| Compound | Space group | System | experiment | Method | Remark | Result |
|---|---|---|---|---|---|---|
| VNbO4 | I-4m2 | no spin | - | MS2 | - | D(E) averaged from about 0.4 eV below to about 0.4 eV above E<sub>F</sub> 0.448 states/eV per atom; energy relative to the ferromagnetically initialized configuration 908.6 meV per V atom |
| L12 GeNi<sub>3</sub> | - | - | - | WC | - | minimum optical phonon frequency ω<sub>min</sub> at the Γ point (imaginary modes negative) 140.4 cm-1 |
| HfO<sub>8</sub>Si<sub>2</sub>Sn | No. 3 | -1% biaxial strain in the (010) plane | - | PBE | - | electron effective mass m* 0.47 m_0 |
| Hf<sub>2</sub>N | No. 136 | - | - | PBE | - | unit cell dimension a 5.343 Å; lattice parameter c 3.254 Å; density ρ 13.26 g/cm³; mean distance to the closest neighbouring atom 2.232 Å; d<sub>min</sub>(N–first shell) 2.232 Å; maximum first-shell N–neighbour separation r<sub>max</sub> 2.244 Å |
| CoIr<sub>2</sub>Ni<sub>5</sub>Si<sub>8</sub> | No. 6 | - | - | PBE | - | volume 12.8 Å^3/atom |
| ordered AlP<sub>0.75</sub>As<sub>0.25</sub> | No. 115 | - | - | mBJ | - | electron effective mass m* 0.35 m_0 |
| AlAs<sub>3</sub>In<sub>2</sub> | No. 6 | -2.4% uniaxial strain along [100] | - | PBE | doubtful: the gap is so narrow that the bands may be inverted | electron effective mass m* 0.03 m_0 |
| rhombohedral BiFeO3 | R3c | at 5 GPa | - | LDA+U | doubtful | direction-averaged hole mass m<sub>h</sub> (harmonic mean) 1.750 m_0 |
| H2HfTeO6 | R-3 | - | - | PBE | without LO-TO splitting | highest phonon wavenumber at q = 0 (without LO–TO splitting) 1311 cm-1 |
| CoFeMnPt | No. 99 | - | - | PBEsol | - | unit cell dimension a 2.833 Å; lattice parameter c 6.273 Å; density ρ 12.03 g/cm³; mean distance to the closest neighbouring atom 2.488 Å; d<sub>min</sub>(Pt–first shell) 2.643 Å; maximum first-shell Pt–neighbour separation r<sub>max</sub> 3.200 Å |
| CuGaSSe | No. 40 | - | - | PBE | - | density ρ 4.792 g/cm³; mean distance to the closest neighbouring atom 2.357 Å; unit cell dimension a 7.818 Å; b lattice parameter 7.817 Å; lattice parameter c 11.08 Å |
| AlCo<sub>4</sub>Ti | No. 216 | - | - | r²SCAN+rVV10 | - | D(E) averaged from about 0.2 eV below to about 0.2 eV above E<sub>F</sub> 1.069 states/eV per atom |
| CdGe<sub>2</sub>MgO<sub>6</sub> | No. 146 | - | - | SevenNet-l3i5+D3(BJ) (machine-learned potential) | - | elastic stiffness c44 52.55 GPa; ν<sub>VRH</sub> 0.312; isotropic aggregate V<sub>P</sub> 6.590 km s⁻¹; v<sub>t</sub> (polycrystal) 3.447 km s⁻¹; Debye temperature derived from elastic moduli 521.0 K |
| BaHfO<sub>6</sub>SnSr | No. 85 | - | - | PBEsol | doubtful | direction-averaged hole mass m<sub>h</sub> (harmonic mean) 1.370 m_0 |
| O<sub>9</sub>Ta<sub>2</sub>Zn<sub>4</sub> | No. 165 | +1% biaxial strain in the (10-10) plane | - | LDA | - | direction-averaged hole mass m<sub>h</sub> (harmonic mean) 1.470 m_0; E(ε) − E(0) 1.534 meV per atom; average in-plane normal stress (+ tensile, − compressive) 2.592 GPa |
| C40 CrSi<sub>2</sub> | - | -1.2% uniaxial strain along [0001] | CrSi2 (P6222): highest zone-centre phonon = 456 cm⁻¹ (the highest Raman-active mode, at 295 K, by Raman spectroscopy, on a single crystal) | PBEsol | without LO-TO splitting | highest phonon wavenumber at q = 0 (without LO–TO splitting) 493 cm-1 |